Calculated properties

* Sr3Ru2O5Br2 [I4/mmm], -3% equibiaxial strain in (001): PBEsol atomic volume 16.9 Å³ per atom
* Sn2SSe, sheet: r2SCAN (remark: doubtful: it relaxed to a cell whose proportions differ from the given one's by over 8%) ionization potential (IP) 4.85 eV
* Au2AgIn [Pmm2], applied [001]–[100] shear of +1.2%: PBEsol density of states N(E) averaged over approximately EF ± 0.2 eV 0.263 states/eV per atom, ⟨vF⟩ 11.52 10⁵ m/s, E_strain 0.258 meV per atom, σ_shear 0.426 GPa
* Th5Sb3 [P63/mcm], at 8 GPa: r2SCAN atomic volume 28.3 Å³ per atom
* Fe2Co2N [P4/mmm], -0.8% equibiaxial strain in (001): PBE atomic volume 10.4 Å³ per atom
* Sc5InN6 [P2/m]: PET-OMAD-S (machine-learned potential) atomic volume 11.4 Å³ per atom
* HgZn3Se2Te2 [Pmm2], under uniaxial strain of +1% in the [100] direction: PBEsol atomic volume 26.8 Å³ per atom
* MoSeTe [P-3m1], -3.6% equibiaxial strain in (0001): PBEsol calculated bandgap 0.44 eV
* RbNbS3 [Amm2]: PBEsol lowest optical phonon frequency at Γ (imaginary shown as negative) 80.44 cm⁻¹
* Sb2PCl2I, sheet: revPBE+D3(BJ) ionization potential (IP) 4.89 eV
* barium indium tantalate [P4/mmm], (110) in-plane biaxial strain of -1.5%, no out-of-plane cell relaxation: PBE orientationally averaged effective hole mass (harmonic average) 0.634 m_e
* phosphorus triiodide [R-3]: PET-OMat-S+D3(BJ) (machine-learned potential) formation energy from the elements -0.39 eV per atom; vs experiment: PI3 (P63): formation enthalpy -10.9 kcal/mol (298 K, relative to white phosphorus)
* In2Al2N3P [Pmm2], +0.75% equibiaxial strain in (001): PBEsol density of states N(E) averaged over approximately EF ± 0.2 eV 0.079 states/eV per atom, E_strain 0.656 meV per atom, average in-plane normal stress (+ tensile, − compressive) 1.041 GPa
* clinopyroxene magnesium metagermanate: PBE atomic volume 11.3 Å³ per atom; vs experiment: volume 10.88 Å³/atom (293 K, diffraction)
* Ge3Si5 [P3m1], -1% biaxial strain in the (0001) plane: PBEsol E_strain 2.880 meV per atom, average in-plane normal stress (+ tensile, − compressive) -2.184 GPa
* ScGaAl2N4 [P-42m], applied [001]–[100] shear of +1.5%: GLLB-SC calculated lowest direct band-gap energy E_dir 5.234 eV